Simulation summary

PbFeO(BO3) [#62] | optB88-vdW, Reuss's bound, as under hydrostatic pressure | bulk elastic modulus 67 GPa
cesium tetrachloromercurate [#62] | DFT (LDA) | bulk elastic modulus 14 GPa
titanite-type CaSi2O5 | optB86b-vdW | bulk elastic modulus 169 GPa; vs measured: bulk modulus = 178.2 GPa (single crystal, single-crystal X-ray diffraction to 5.9 GPa)
C15 ZrCr2 [#227] | MS2 | bulk elastic modulus 193 GPa; vs measured: bulk modulus = 162 GPa (C15)
bcc tantalum | revPBE | bulk elastic modulus 191 GPa; vs measured: bulk modulus = 200 GPa (bcc)
rock-salt magnesium sulfide | vdW-DF3-opt2 | bulk elastic modulus 78 GPa; vs measured: bulk modulus = 78.9 GPa (powder, high-pressure equation of state)
titanium aluminum carbide 312 [#194] | r2SCAN, Reuss's bound at 300 K | bulk elastic modulus 161 GPa; vs measured: bulk modulus = 165 GPa (sound velocities)
NaCl-type terbium nitride | BEEF-vdW | bulk elastic modulus 156 GPa; vs measured: bulk modulus = 176 GPa (high-pressure X-ray powder diffraction to 43 GPa)